Calculated properties

Formula & Symmetry & Case & Theory & ΔH$_f$ [eV/atom] & observed \\
\hline
VIrSi & Pnma, orthorhombic & - & r²SCAN+rVV10 & -0.79 & - \\
L21 Co$_2$FeAl & - & - & DFT (PBEsol) & -0.34 & Co2FeAl (alloy, Pm-3m): formation enthalpy -0.2332 eV/atom (298 K, high-temperature direct synthesis calorimetry) \\
ScSi$_2$O$_6$ & P$\bar{1}$, triclinic & - & DFT (r2SCAN) & -3.07 & - \\
Mn$_6$SiO$_8$ & I$\bar{4}$, tetragonal & - & r²SCAN+U & -2.05 & - \\
MgPdBi$_2$ & P3m1, trigonal & - & r²SCAN+rVV10 & -0.33 & - \\
Sr2La3Fe2Nb2P2N7 & I4/mmm & - & DFT (r2SCAN) & -1.27 & - \\
MnCo$_2$Ir & P4/mmm, tetragonal & - & DFT (r2SCAN) & -0.09 & - \\
Mg$_7$FeV$_6$O$_{14}$ & P$\bar{1}$, triclinic & - & r²SCAN+U & -2.54 & - \\
AgMg2NiFe2O4(BO3)2 & Pbam & - & r²SCAN+U & -2.07 & - \\
La2TbScO6 & P21/m & no spin & r²SCAN+U & -3.86 & - \\
W$_2$CuSn & R$\bar{3}$m, rhombohedral & - & DFT (r2SCAN) & 0.09 & - \\
Co$_2$CuGe$_3$ & Pmc2$_1$, orthorhombic & - & DFT (r2SCAN) & -0.01 & - \\
LaPdSb$_3$ & Pbcm, orthorhombic & - & r²SCAN+rVV10 & -0.83 & - \\
Lu$_6$Mo$_2$Fe$_9$Al & P$\bar{3}$m1, trigonal & - & DFT (r2SCAN) & -0.07 & - \\
ScF$_3$ & P222$_1$, orthorhombic & - & DFT (r2SCAN) & -4.21 & ScF3 (Pm-3m): formation enthalpy -396 kcal/mol (298 K) \\
Be$_4$SiN$_4$ & Cm, monoclinic & - & DFT (r2SCAN) & -1.26 & - \\